Calculated properties

SnZn4Se5 (I-4m2, no. 119)
functional: TPSSh
theoretical lowest direct band-gap energy E_dir: 1.599 eV

BeTe (F-43m), +1% uniaxial strain along [001]
functional: LDA+SOC
theoretical lowest direct band-gap energy E_dir: 3.177 eV
lab value: unstrained BeTe (F-43m): smallest direct gap 4.2 eV

Zn2Ge2P2SbAs (P1, no. 1), +1.6% (001) biaxial strain
functional: HSE
theoretical lowest direct band-gap energy E_dir: 1.052 eV
elastic strain energy: 3.945 meV/atom
mean in-plane stress (negative in compression): 1.699 GPa

Pb3Se2Te (P21/m, no. 11)
functional: BEEF-vdW
theoretical lowest direct band-gap energy E_dir: 0.632 eV

Sr2CdSb2 (Cmc21, no. 36), +1% strain along [001], no Poisson relaxation
functional: LAK
theoretical lowest direct band-gap energy E_dir: 1.226 eV

LaInSe3 (P21/m, no. 11)
functional: HSE
theoretical lowest direct band-gap energy E_dir: 1.877 eV
hole effective mass (harmonic mean over directions): 0.687 m₀

fergusonite LaNbO4, -1.2% (001) biaxial strain
functional: HLE17
theoretical lowest direct band-gap energy E_dir: 3.150 eV
lab value: unstrained LaNbO4 (monoclinic fergusonite, C2/c): band gap 4.35 eV (powder, UV-vis diffuse reflectance)

K2HgGeSe4 (I-42m, no. 121)
functional: HSE
theoretical lowest direct band-gap energy E_dir: 2.605 eV